Compound & Symmetry & observed & Theory & Result \\
\hline
rock-salt ZrC & Fm-3m & volume = 12.98 Å³/atom (298 K, diffraction) & TM & V/N 12.9 A^3/atom \\
AgBa$_{2}$CaSr & P4/mmm, tetragonal & - & DFT (PBEsol) & K$_{0}$ 17 GPa \\